Simulation summary

ordered Mg0.5Cd0.5Se in R3m, +0.5% biaxial strain parallel to (10-10) / PBEsol / calculated direct band gap 1.352 eV
Ga2TeSe, sheet / r2SCAN / calculated direct band gap 1.711 eV
Mg3Sr2As2O2 in I4/mmm / HSE06 / calculated direct band gap 2.044 eV
Ca2HfZrO6 in Fm-3m, at 3 GPa / HSE06@PBE / calculated direct band gap 5.424 eV
dimagnesium titanate in P4_122, -4.5% biaxial strain parallel to (001) / PBE0 / calculated direct band gap 5.931 eV
ordered Y3In0.5Al0.5N4 in C2/m / PBE / calculated direct band gap 0.894 eV
GeSi5N8 in Pm, -2.4% biaxial strain in the (001) plane / HSE06@PBE / calculated direct band gap 5.708 eV
ordered In0.5Al0.25Ga0.25N in P3m1 / GW (G0W0 from PBE) / calculated direct band gap 1.355 eV
ordered WS0.5Se1.5 in P2/m, +2% biaxial strain parallel to (001) / HSE06@PBE / calculated direct band gap 1.731 eV
W3MoS4Se4 in Pmm2 / HSE06@PBE / calculated direct band gap 1.305 eV
wurtzite cadmium(II) selenide, +3% uniaxial deformation along [0001], cell otherwise fixed / HSE06@PBE / calculated direct band gap 1.304 eV [measured: unstrained CdSe (P63mc): band gap 1.73 eV (bulk)]
YAH (yttrium monoaluminate) / AM05 / calculated direct band gap 3.856 eV
rubidium chloride in Fm-3m, at the lattice parameters of KCl / GW (G0W0 from PBE) / calculated direct band gap 8.152 eV [measured: unstrained RbCl (NaCl type, Fm-3m): band gap 8.2 eV]
BaCsBr3 in Pnma, at the lattice parameters of CsPbBr3 / r2SCAN / calculated direct band gap 4.803 eV
InSc2YN4 in I4/mmm / mBJ / calculated direct band gap 1.611 eV
BP in Fmm2 / HSE06 / calculated direct band gap 1.327 eV [measured: BP (F-43m): smallest direct gap 4.25 eV (film, photo- and electroreflectance)]
In4GaAs5 in Imm2, +2.25% shear strain between [010] and [100] / HSE06 / calculated direct band gap 0.438 eV [measured: In0.8Ga0.2As (alloy, zinc blende, F-43m): band gap 0.55 eV (film, 77 K, photoluminescence)]
ordered AlAs0.4Sb0.6 in I-4m2, +1.5% (001) biaxial strain, out-of-plane dimension fixed / HSE06 / calculated direct band gap 1.460 eV
TaMnRhAl in F-43m / GW (G0W0 from LDA) / calculated direct band gap 0.363 eV
ordered Ga0.5Al0.5As in P-4m2 / GW (G0W0 from PBE) / calculated direct band gap 1.791 eV
Cd3ZnTe4 in Cm / revPBE+D3(BJ) / calculated direct band gap 0.760 eV
ordered In0.25Ga0.75S in P3m1, -1% biaxial strain parallel to (0001) / rev-vdW-DF2 / calculated direct band gap 1.368 eV
Sb2Te3, sheet, +1% biaxial strain in its plane / r2SCAN / calculated direct band gap 1.070 eV
GaAs in R-3m / HSE06@PBE / calculated direct band gap 1.211 eV [measured: GaAs (F-43m): band gap 1.42 eV (300 K, bulk)]